According to TASK, the (110) facet of tetragonal B2PAs (I-42d, no. 122) (8.2 Å thin film) has an ionization potential of 5.5 eV.

At the DD-RSH-CAM level, Zn3V2O8 (Cmce) shows a computed widest gap near the Fermi level of 5.871 eV and a computed gap between filled and empty levels of 5.871 eV. In experiments on it, the band gap is 2.96 eV (powder, UV-vis absorption edge with integrating sphere).

At the DFT-HSE06 level, the (100) surface of RhNiP (P4/nmm) (6.9 Å film) shows a work function of 4.9 eV.

According to r²SCAN+rVV10, tetragonal BaNiRuGe2 (I-4m2, no. 119) has a volume of 20 Å³/atom.

According to r²SCAN+D3(BJ), a neutral Cu interstitial defect (Cu_i) in tetragonal Cs2TaOCl5 (I4mm, no. 107) (36-atom supercell, referenced to the pure elements) (remark: doubtful: it includes the strain energy of another functional's geometry) has a formation energy of 2.0 eV.

According to HSE06+D3(BJ), orthorhombic tungsten ditelluride (Pnma, no. 62) has a formation energy of -0.1 eV/atom. Measurements on WTe2 (Pmn21) find a formation enthalpy of -0.131 eV/atom (single crystal, 298.15 K, fluorine combustion calorimetry).

According to DFT-HSE06, cubic CrRh3 (Pm-3m, no. 221) (remark: doubtful) has a density of states within about 0.2 eV of the Fermi level of 0.659 states/eV per atom, a spin polarisation near the Fermi level of 14.11 % and a largest spin moment on one atom of 3.291 μB.

At the PET-OMat-S (machine-learned potential) level, an Ag dopant on a Cu site (Ag_Cu) in tetragonal Cu2NiZnTe4 (I-42m, no. 121) (1 in every 8 substituted) shows a substitution energy of 0.1 eV.

At the DFT-PBEsol level, cubic VPdNi4 (F-43m, no. 216) shows a lattice constant a of 6.506 Å.

At the DFT-HSE06 level, a neutral Be-on-Ag antisite in BeAgVO4 (I-4) (35-atom cell) shows a computed widest gap near the Fermi level of 2.692 eV, a computed gap between filled and empty levels of 0.070 eV, a net spin moment of the cell of 1 μB and a largest spin moment on one atom of 0.292 μB.

According to DFT-r2SCAN, a Fe dopant on a Si site (Fe_Si) (site 2 of 2) in orthorhombic silica (Ibam, no. 72) (1 in every 12 substituted) has a net spin moment of the cell of 4 μB and a largest spin moment on one atom of 3.132 μB.

According to r²SCAN+rVV10+SOC, a 2D sheet of orthorhombic WReSSe3 (Pmn2_1, no. 31) (1-layer slab) has a formation energy of -0.4 eV/atom.

At the r²SCAN50 level, a Bi dopant on a Ti site (Bi_Ti) (site 3 of 3) in monoclinic Ti3SiO8 (Pm, no. 6) (1 in every 6 substituted) shows a computed gap between filled and empty levels of 4.015 eV, a net spin moment of the cell of 1 μB and a largest spin moment on one atom of 0.200 μB.

At the DFT-PBEsol level, GdPdSn (P-62m) (remark: doubtful: the average over energy may be far from the value at the Fermi level itself, and can even change the other way) shows a density of states within about 0.4 eV of the Fermi level of 0.633 states/eV per atom and a spin polarisation near the Fermi level of -39.44 %.

According to DFT-r2SCAN, a Hf dopant on a Sr site (Hf_Sr) (next to 4 P and 3 Pt) in orthorhombic Sr4Pt3P (Pmm2, no. 25) (1 in every 16 substituted) has a density of states within about 0.4 eV of the Fermi level of 0.362 states/eV per atom.

According to WC, the (11-20) surface of LaAu2ZnAl2 (P-3m1) (4.4 Å film) has a computed band gap of 0.0 eV.

According to WC, a S dopant on an As site (S_As) (site 2 of 3) in trigonal Al4PAs3 (P3m1, no. 156) (1 in every 12 substituted) (remark: doubtful: it includes the strain energy of another functional's geometry) has a substitution energy of 0.1 eV.

At the r²SCAN+rVV10 level, a neutral vacant Ti site (Va_Ti) in monoclinic Cr2TiO4 (C2/c, no. 15) (28-atom supercell) shows a net spin moment of the cell of 0.000 μB and a largest spin moment on one atom of 3.052 μB.

According to PBEsol+D3(BJ), the (100) facet of monoclinic SrIn2I4 (C2/m, no. 12) (6.1 Å thin film) has an ionization potential of 5.8 eV.

At the WC level, orthorhombic Ti3NbMn4 (Pmmm, no. 47) (remark: doubtful: it includes the strain energy of another functional's geometry) shows a formation energy of -0.3 eV/atom.

At the PET-MAD-S 1.6 (machine-learned potential) level, Ca2NbN3 (C2/c) shows a formation energy of -1.4 eV/atom.

According to DFT-PBEsol, Na5HCl2F2 (C2/m) (remark: doubtful) has a hole mass (harmonic mean over directions) of 4.020 m_e.

According to DFT-HSE06, Y2LuAlO6 (R-3) has a computed widest gap near the Fermi level of 5.840 eV and a computed gap between filled and empty levels of 5.840 eV.

At the DFT-HSE06 level, a Co dopant on a Ni site (Co_Ni) (14-fold site) in orthorhombic trinickel boride (Cmcm, no. 63) (1 in every 18 substituted) shows a substitution energy of -0.1 eV.

According to DFT-r2SCAN, a Sb dopant on a Ge site (Sb_Ge) in tetragonal Pt7AlGe2 (I4/mmm, no. 139) (1 in every 6 substituted) has a substitution energy of 0.4 eV.

At the TASK level, Mn substituting for Si in MgSiO3 post-perovskite (Cmcm) (1 in 6) shows a net spin moment of the cell of 3.003 μB and a largest spin moment on one atom of 3.021 μB.

At the DFT-PBEsol level, a slab model of the (001) surface of CrPd4 (film thickness ~8 Å) (remark: not the ground state) shows a work function of 4.9 eV.

At the DFT-PBEsol level, a neutral Mn interstitial (Mn_i) in stannite CuMn2InSe4 (32-atom supercell, referenced to the pure elements) shows a formation energy of 1.6 eV.

At the AM05 level, a Ti dopant on an Y site (Ti_Y) in monoclinic LaY2Ni4Zn2 (C2/m, no. 12) (1 in every 8 substituted) (remark: doubtful: it includes the strain energy of another functional's geometry) shows a substitution energy of 0.9 eV.

According to DFT-PBEsol, Ir on a lattice site (Ir_Fe) in epsilon-iron (1 in every 36 substituted) (remark: doubtful) has a lattice constant a of 2.441 Å, a lattice constant c of 3.870 Å, a mean distance from the doped site to its 12 nearest neighbours of 2.458 Å and a change in volume per atom of 1.737 %.

At the DFT-r2SCAN level, a Nb dopant on a Ti site (Nb_Ti) (14-fold site) in hexagonal Ti2Sn (P6_3/mmc, no. 194) (1 in every 24 substituted) shows a density of states within about 0.4 eV of the Fermi level of 0.801 states/eV per atom.

According to MS-B86bl, a B dopant on a C site (B_C) (site 2 of 2) in monoclinic Si7C (Cm, no. 8) (1 in every 4 substituted) has a density of states within about 0.4 eV of the Fermi level of 0.098 states/eV per atom.